First-principles data

With TPSS, we obtain for Nb2WMoO8 in Cmm2 (remark: doubtful: it includes the strain energy of another functional's geometry) an enthalpy of formation of -2.14 eV/atom.
Calculations on Nb4P2O in P-6m2 with DFT-PBEsol yield a density ρ of 6.955 g cm⁻³, a mean NN distance of 2.254 angstrom, a length of lattice vector a of 3.468 angstrom, a c of 10.31 angstrom and a mean first-shell distance at the Nb site of 2.314 angstrom.
With DFT-PBEsol, we obtain for Sc2InAlN4 in R3m (+0.5% biaxial strain in the (0001) plane) a length of lattice vector a of 3.148 angstrom, a c of 30.51 angstrom, a density ρ of 5.473 g cm⁻³, a mean NN distance of 2.192 angstrom, a minimum first-shell coordination distance d_min of Sc of 2.212 angstrom and a longest Sc–X distance (X = first-shell neighbor) of 2.238 angstrom.
With DFT (LDA), we obtain for ScNbSe4 in P-6m2 a calculated band gap Eg of 0.00 eV.
Calculations on KLaHf2Se6 in P4/mmm with BLYP (remark: doubtful: the gap is so narrow that the bands may be inverted) yield an electron effective mass of 0.24 m_0.
With DFT-PBE, we obtain for Pt3Al in Pm-3m (+3% uniaxial strain along [110]) a calculated band gap Eg of 0.00 eV.
Calculations on ZnGeN2 in R3m (+1.6% biaxial strain in the (0001) plane) with PET-MAD-S 1.6 (machine-learned potential) yield an E_strained − E_unstrained of 6.761 meV per atom and an average of the two in-plane principal stresses (tension taken as positive) of 5.702 GPa.
Calculations on monoclinic HfO2 in P21/c (-1.5% biaxial strain in the (100) plane) with DFT-PBE yield an electron effective mass of 1.56 m_0.
Calculations on MoReS3Se in Pmm2 (-2.4% biaxial strain in the (010) plane, other dimensions held) with rev-vdW-DF2 yield a D(E) averaged from about 0.4 eV below to about 0.4 eV above EF of 0.384 states/eV per atom, an E_strained − E_unstrained of 13.93 meV per atom and an average of the two in-plane principal stresses (tension taken as positive) of -5.360 GPa.
Calculations on RuCoNi2Ge4 in Pm with DFT-PBEsol yield a D(E) averaged from about 0.4 eV below to about 0.4 eV above EF of 0.426 states/eV per atom.
Calculations on Ba2WTeO8 in I-4 with DFT-PBEsol yield a volume of 16.6 Å³ per atom.
Calculations on CuAu-ordered InGaP2 in P-4m2 (-0.75% uniaxial strain along [110]) with GFN1-xTB (tight binding) (remark: without LO-TO splitting) yield a highest phonon wavenumber at q = 0 (without LO–TO splitting) of 335 cm-1. When unstrained InGaP2 (alloy, F-43m) is measured, the highest zone-centre phonon is 372 cm⁻¹ (infrared transmission).
Calculations on rock-salt LaS in Fm-3m (at 6 GPa) with DFT-PBE yield a D(E) averaged from about 0.2 eV below to about 0.2 eV above EF of 0.443 states/eV per atom and a mean carrier speed at the Fermi energy of 8.874 10⁵ m/s.
Calculations on Zn2SnSiO6 in R3 (+1.12% shear strain between [0001] and [1-100]) with PBE0@PBE yield a calculated minimum direct band gap of 4.363 eV.
With rev-vdW-DF2, we obtain for SnCdO2 in Cm (-1% biaxial strain in the (010) plane) a volume of 15.4 Å³ per atom.
With DFT-PBE, we obtain for Mn2IrCu in Pmmm (-1.2% uniaxial strain along [100]) a D(E) averaged from about 0.4 eV below to about 0.4 eV above EF of 0.712 states/eV per atom, a largest local spin magnetic moment μ_spin of 2.957 μ_B, an E_strained − E_unstrained of 1.631 meV per atom and a longitudinal stress in uniaxial tension (+) or compression (−) of -3.049 GPa.
With SevenNet-0 (machine-learned potential), we obtain for BaCaNb2O6 in P4/mmm a lowest q = 0 optical phonon frequency ν_opt (minus sign if imaginary) of -82.68 cm-1.
Calculations on B1 lithium fluoride (+0.8% uniaxial strain along [001]) with GW (G₀W₀@LDA) yield a calculated minimum direct band gap of 14.02 eV. In the lab, unstrained LiF (Fm-3m) shows a band gap of 14.2 eV (bulk).
Calculations on IrHf2TaO8 in Cmm2 with DFT-r2SCAN yield an enthalpy of formation of -2.96 eV/atom.
Calculations on SnSi5Ge6 in P3m1 (-1.5% biaxial strain in the (0001) plane) with DFT-r2SCAN yield a volume of 22.0 Å³ per atom.
Calculations on Sr2ZrTaO6 in P4/mmm (on the lattice of Sr2ZrVO6) with DFT-PBEsol yield a D(E) averaged from about 0.2 eV below to about 0.2 eV above EF of 0.159 states/eV per atom.
Calculations on an isolated sheet of molybdenum diselenide (+2.4% uniaxial strain in its plane, at right angles to a shortest lattice vector) with HSE03 yield a calculated band gap Eg of 1.77 eV.
With PBE+U, we obtain for MgCo3Zn4O8 in P3m1 an enthalpy of formation of -1.75 eV/atom.
With HSE06@PBE, we obtain for H2CdGeO4 in Pm a calculated minimum direct band gap of 3.153 eV.
With PET-MAD-S 1.6 (machine-learned potential), we obtain for SnPbSi2O8 in Imm2 (at 5 GPa) a volume of 10.2 Å³ per atom.
With DFT-PBEsol, we obtain for Y3TiO6 in P-62m (-1% biaxial strain in the (0001) plane) a D(E) averaged from about 0.2 eV below to about 0.2 eV above EF of 0.479 states/eV per atom, a spin polarisation near the Fermi level of 71.26 %, a largest local spin magnetic moment μ_spin of 0.516 μ_B, an E_strained − E_unstrained of 2.114 meV per atom and an average of the two in-plane principal stresses (tension taken as positive) of -1.798 GPa.
Calculations on Li2SnN2 in P-3m1 (+1.12% shear strain between [0001] and [1-100]) with r2SCAN+rVV10 yield an E_strained − E_unstrained of 0.381 meV per atom and a shear stress component of 1.101 GPa.
Calculations on hexagonal indium(III) nitride with DFT (LDA) yield a volume of 15.3 Å³ per atom. Measurements on InN (P63mc) find a volume of 15.39 Å³/atom (diffraction).
With DFT-HSE06, we obtain for BaSrZr2O6 in Amm2 a calculated minimum direct band gap of 5.178 eV.
With DFT (LDA), we obtain for Cs3RbLi2In2Cl12 in R3m (remark: doubtful: it includes the strain energy of another functional's geometry) an enthalpy of formation of -1.86 eV/atom.
Calculations on SnGe in P63/mmc with DFT-PBEsol (remark: doubtful: it includes the strain energy of another functional's geometry) yield a structural energy difference relative to the I-4m2 form of 46.60 meV per atom.
Calculations on Au2BiAsO8 in C2 with SCAN (remark: doubtful: it includes the strain energy of another functional's geometry) yield an enthalpy of formation of -0.61 eV/atom.